Crystal	Space group	System	Method	Remark	Result	experiment
Lu2C3N6	R-3c	-	r2SCAN+SOC	-	formation energy -0.95 eV/atom	-
Ge2SiC	No. 25	-	sX-LDA	-	theoretical band gap 0.00 eV	-
TaV3Sn4	No. 38	-	PET-OMat-S (machine-learned potential)	-	volume 20.5 Å³/atom	-
rutile-type ZrO2	P42/mnm	+3% biaxial strain in the (001) plane, other dimensions held	MS-PBEl	-	theoretical band gap 3.76 eV	unstrained ZrO2 (phase not stated): band gap = 5.8 eV (indirect)
AlBiS2	No. 15	-	optB88-vdW	-	volume 22.7 Å³/atom	-
HfWSe2Te2	P3m1	-	r2SCAN+rVV10	without LO-TO splitting	highest zone-center phonon frequency 259 cm-1	-
2H-barium nickel trioxide	-	+1% biaxial strain in the (0001) plane	HSE06	-	theoretical band gap 3.24 eV	-
Y3Tl3ZrTe8	No. 166	-	PBEsol	-	elastic constant C44 25.26 GPa; Poisson's ratio (Hill average) 0.230; longitudinal speed of sound in a polycrystal 2.981 km/s; transverse speed of sound in a polycrystal 1.766 km/s; elastic Debye temperature 179.8 K	-
InSbSeTe2	No. 12	-	r2SCAN+D3(BJ)	doubtful: the gap is so narrow that the bands may be crossed or inverted	theoretical band gap 0.11 eV	-
B11 TiCu	-	-	HISS	without LO-TO splitting	highest zone-center phonon frequency 331 cm-1	-
InGa5P6	P3m1	-	PBEsol	doubtful	static dielectric constant 12.6	-
In2P2S2Te5Se	P1	-	SCAN+rVV10	doubtful: it includes the strain energy of another functional's geometry	formation energy -0.17 eV/atom	-
GaB4As4Sb	No. 82	-	HSE06	-	theoretical band gap 1.59 eV	-
CdZn2STe2	No. 119	+3% uniaxial strain along [001], other dimensions held	PBEsol	without LO-TO splitting	highest zone-center phonon frequency 249 cm-1	-
ordered CaC2N2Se1.5S0.5	No. 1	-	HSE06	-	highest zone-centre vibration of the computed cell 2124 cm⁻¹	-
β-TiBr3	P63/mcm	-	r2SCAN+D3(BJ)	-	volume 27.9 Å³/atom	TiBr3 (R-3): volume = 28.21 Å³/atom (diffraction)